DFT results

formula	space group	system	theory	remark	result	experiment
WMoTe4	No. 11	Sb at the Te position (site 4 of 4), 12.5% Sb-doped	LDA	-	N(E) within ~0.4 eV of EF 0.347 states/eV per atom	-
HSnPO3	No. 9	nanosheet, number of layers: 1	r2SCAN+rVV10	-	E_vac − E_VBM 6.38 eV	-
VMoB4	No. 47	Nb at the vanadium position, 1-in-4 replacement	SevenNet-l3i5 (machine-learned potential)	-	ΔE_sub 0.21 eV	-
thallium thiogallate (TlGaS2)	No. 156	nanosheet, thickness of 2 layers	PBEsol+D3	doubtful	E_vac − E_VBM 6.44 eV	-
caesium iodide (CsI)	No. 225	neutral Cs monovacancy, 32-atom supercell, Cs-rich conditions	PBE	doubtful: it includes the strain energy of another functional's geometry	formation energy E_f 4.32 eV	-
NaCl-type hafnium(IV) carbide	-	vanadium at the Hf position, 1-in-16 replacement	r²SCAN	-	a 4.608 Å; average bond length at the dopant site (6 nearest neighbors) 2.241 Å; relative change in volume per atom -1.682 %	-
hafnium zirconate (HfZrO4)	No. 113	-	HSE06@PBE	-	calculated minimum direct band gap 5.701 eV	-
Th2Cu(101)	No. 140	8.9 Å thick	r²SCAN	-	N(E) within ~0.2 eV of EF 1.225 states/eV per atom	-
antifluorite dipotassium hexabromoplatinate(111)	-	6.1 Å thick	r²SCAN	-	average nearest-neighbor distance ⟨dNN⟩ 2.688 Å; separation of the film's two opposite outermost atomic planes 2.890 Å; minimum nearest-neighbour distance 2.489 Å	-
Pt2GeSi(100)	No. 31	5.5 Å thick	PBE	-	average nearest-neighbor distance ⟨dNN⟩ 2.427 Å; separation of the film's two opposite outermost atomic planes 3.830 Å; minimum nearest-neighbour distance 2.387 Å	-
Pb2SSe	No. 166	-	HSE06@PBE	-	calculated minimum direct band gap 0.575 eV	PbS0.5Se0.5 (alloy, Fm-3m): band gap = 0.33 eV (300 K)
SrCaSn2O6	No. 225	-	rigid-ion Morse (force field)	doubtful: the cell and its end members may not have kept one structure	enthalpy of mixing ΔH_mix from the Pm-3m end members CaSnO3 and SrSnO3 2.544 meV per atom	-
In2GaAl2P5	No. 160	-	PBEsol	-	hole effective mass mh* harmonically averaged over directions 0.244 m₀	-
CdZnSSe	P3m1	(11-20) surface, 8.0 Å film	PBEsol	-	electron affinity 4.02 eV	-
In4AlGaP3As3	No. 8	-	r²SCAN	-	mean Ga–neighbor distance (4 nearest neighbors) 2.458 Å; mean Al–neighbor distance (4 nearest neighbors) 2.467 Å	-
Hg6S2Se3Te	No. 156	Br at the S position (site 2 of 2), 1-in-8 replacement	LDA	-	a 4.306 Å; lattice parameter c 20.93 Å; average bond length at the dopant site (4 nearest neighbors) 2.908 Å; relative change in volume per atom 1.497 %	-